First-principles data

With PBEsol, we obtain for HfPtSi in Pnma (remark: without LO-TO splitting) a highest Γ-point phonon frequency of 400 cm^-1.

With PBE+D3(BJ), we obtain for AgI in Fm-3m a mean atomic volume of 27.9 Å^3/atom. In the lab, AgI (P6mm) shows a volume of 34.45 Å³/atom (diffraction).

Calculations on zinc-blende InP in F-43m (+0.75% uniaxial strain along [001]) with GFN1-xTB (tight binding) yield a strain energy of 0.225 meV atom⁻¹ and a uniaxial stress (tension positive) of 0.356 GPa.

With PET-OMat-S (machine-learned potential), we obtain for rock-salt calcium telluride ((001) plane strained biaxially by +1%) a mean atomic volume of 33.3 Å^3/atom. Measurements on unstrained CaTe (Fm-3m) find a volume of 31.93 Å³/atom (diffraction).

With BLYP, we obtain for magnesium sulfide in P6_3mc a hole effective mass (harmonic mean over directions) of 0.794 mₑ.

Calculations on AsCTi2 in R-3m with r2SCAN (remark: without LO-TO splitting) yield a highest Γ-point phonon frequency of 560 cm^-1.

With HSE06, we obtain for wurtzite InN in P63mc (at 3 GPa) a calculated direct band gap of 0.814 eV. Experimentally, InN (P63mc) at ambient pressure has a band gap of 0.7 eV (photoluminescence).

Calculations on calcium magnesium nitride in P-3m1 with PET-OMAD-S (machine-learned potential) yield a bulk modulus K of 109 GPa.

With PBEsol, we obtain for zinc-blende silicon carbide (uniaxial strain ε = +3% along [111]) a mean atomic volume of 10.6 Å^3/atom. In the lab, unstrained SiC (F-43m) shows a volume of 10.35 Å³/atom (diffraction).

Calculations on LiO2Rh in R-3m (lattice fixed to that of LiCoO2) with PBEsol (remark: without LO-TO splitting) yield a highest Γ-point phonon frequency of 616 cm^-1.

Calculations on CaMg2P2 in P-3m1 with PET-OMat-S (machine-learned potential) yield a mean atomic volume of 21.8 Å^3/atom.

Calculations on MoN2Ta in P-6m2 with PBEsol yield a second-order elastic constant C13 of 218.7 GPa, a second-order elastic constant C33 of 770.1 GPa, a second-order elastic constant C44 of 160.3 GPa, a polarization-averaged intraband plasma energy of 5.421 eV, a ħω_p,ab of 5.266 eV and an ωp ∥ c of 5.718 eV.

With PBE, we obtain for antifluorite potassium telluride ((001) plane strained biaxially by -2%) a mean atomic volume of 45.4 Å^3/atom. In experiments on unstrained K2Te (Fm-3m), the volume is 45.15 Å³/atom (diffraction).

With PET-OMAD-S (machine-learned potential), we obtain for BrCl3Rb4 in Pm-3m a GH of 8.01 GPa, an E_Hill of 20.48 GPa, a highest Γ-point phonon frequency of the simulation cell of 111.4 cm^-1, a mixing enthalpy with respect to Fm-3m RbCl and Fm-3m RbBr of 6.450 meV atom⁻¹, a VRH Poisson's ratio of 0.278 and a vL (polycrystal) of 2.941 km/s.

Calculations on dolomite (C2CaMgO6) (under 3 GPa) with PBEsol (remark: without LO-TO splitting) yield a highest Γ-point phonon frequency of 1458 cm^-1. Experiment gives C2CaMgO6 (R-3) at ambient pressure a highest zone-centre phonon of 1441 cm⁻¹ (295 K, Raman).

With PBEsol, we obtain for W2RhAl5 in P4/mmm a second-order elastic constant C33 of 269.7 GPa, a second-order elastic constant C44 of 95.83 GPa, a VRH Poisson's ratio of 0.308, a vL (polycrystal) of 5.670 km/s, a vt (polycrystal) of 2.987 km/s and an elastic-constant Debye temperature TD of 405.4 K.

Calculations on zinc-blende boron phosphide in F-43m (+1.5% equibiaxial strain in (110), other strain components zero) with PBEsol yield an average electron effective mass of 0.31 mₑ. Experimentally, unstrained BP (zincblende, F-43m) has an electron mass of 0.67 m_e (300 K).

Calculations on In2AlNP2 in Imm2 with revPBE+D3(BJ) yield a mean atomic volume of 19.4 Å^3/atom.

With PBEsol, we obtain for CHfNZr in P4/mmm a unit-cell edge length a of 3.244 Å, a c-axis lattice parameter of 4.578 Å, a ρ of 10.19 g/cm3 and a mean nearest-neighbour distance of 2.289 Å.

With PBE, we obtain for AlBN2 in R-3m a calculated direct band gap of 3.253 eV.

Calculations on HfSiC2 in P3m1 (-1.6% uniaxial strain along [1-100]) with PBEsol on HSE06 bands + spin-orbit coupling (remark: doubtful) yield an electron mobility averaged over all directions at 300 K of 556.2 cm2/V·s, an electron mobility parallel to the applied stress at 300 K of 773.9 cm2/V·s and a mean transverse electron mobility (⊥ to the loading axis, 300 K) of 447.3 cm2/V·s.

With PW91, we obtain for alpha-magnesium hydride (under 7.5 GPa) a calculated direct band gap of 4.947 eV.

Calculations on hexagonal tungsten carbide in P-6m2 with PET-OMAD-S (machine-learned potential) yield a bulk modulus K of 369 GPa. In the lab, it shows a bulk modulus of 397 GPa (powder, synchrotron XRD in a diamond anvil cell).

Calculations on Hf2TiZrN4 in I-4m2 with r2SCAN yield a density of states within about 0.2 eV of the Fermi energy of 0.347 states/eV per atom.

With PBEsol, we obtain for Al7Mg in P-6m2 a bulk modulus K of 72 GPa.

Calculations on TiAl3-type Ga3Nb with MACE-MPA-0 (machine-learned potential) yield a mean atomic volume of 15.8 Å^3/atom. Experimentally, Ga3Nb (I4/mmm) has a volume of 15.69 Å³/atom (diffraction).

With PBEsol, we obtain for Nowotny–Juza lithium zinc nitride (under 10 GPa) a calculated Eg of 1.02 eV. When LiZnN (F-43m) at ambient pressure is measured, the band gap is 1.91 eV (at an unstated temperature).

Calculations on α-Ta2C in P-3m1 (-1.2% biaxial strain in the (0001) plane) with PET-MAD-S 1.6 (machine-learned potential) (remark: without LO-TO splitting) yield a highest Γ-point phonon frequency of 616 cm^-1.

Calculations on HfSiO4 in I41/amd (at 3 GPa) with PBEsol yield a bulk modulus K of 245 GPa.

With PBE+D3(BJ), we obtain for T2-Al2C2Mg ((11-20) plane strained biaxially by -1.6%) an average electron effective mass of 0.36 mₑ.

With PBEsol, we obtain for cadmium sulfate in I-4 a second-order elastic constant C33 of 13.02 GPa, a second-order elastic constant C44 of 4.83 GPa, a VRH Poisson's ratio of 0.363, a vL (polycrystal) of 2.284 km/s, a vt (polycrystal) of 1.058 km/s and an elastic-constant Debye temperature TD of 136.0 K.

Calculations on Ga2N4ScY in P4mm with GW (G0W0@PBE) yield a calculated direct band gap of 1.353 eV.